Calculated properties

* Li2AuSn in F-43m, at a pressure of 5 GPa: r²SCAN+SOC volume 15.8 Å3/atom; vs observed: Li2AuSn (F-43m) at ambient pressure: volume 16.68 Å³/atom (diffraction)
* CuTe2Cl, freestanding sheet, biaxially strained in plane by +2.4%: DFT (PBEsol) energy difference ΔE with respect to the unstrained lattice 3.762 meV atom⁻¹, average in-plane stress (tensile positive) 0.548 N/m
* In2Au2O3S3 in C2, biaxial ε∥ = +2%, (100) plane: DFT (PBEsol) first-shell O bond distance (max.) 2.235 angstrom, (100) out-of-plane strain -2.105 %
* V2NbMoO8 in Cmmm: PET-OMat-S (machine-learned potential) (remark: doubtful: it relaxed to a cell whose proportions differ from the given one's by over 8%; without LO-TO splitting) ω_max(Γ) 719 cm^-1
* ScGaN2 in R-3m: DFT (PBEsol) volume 10.3 Å3/atom
* Ta5NbC6 in Pmmm, biaxial ε∥ = +3%, (001) plane: DFT (PBE) volume 11.7 Å3/atom
* MnFeSb in P4/nmm: DFT (PBE) volumetric mass density 7.959 g/cm³, mean nearest-neighbor separation 2.571 angstrom, a-axis lattice constant 4.011 angstrom, cell length c 6.030 angstrom, Sb-site bond length averaged over the 9 nearest neighbours 2.725 angstrom
* BaCuRuAs2 in I-4m2, +2% uniaxial strain along [001]: DFT (PBEsol) calculated Eg 0.00 eV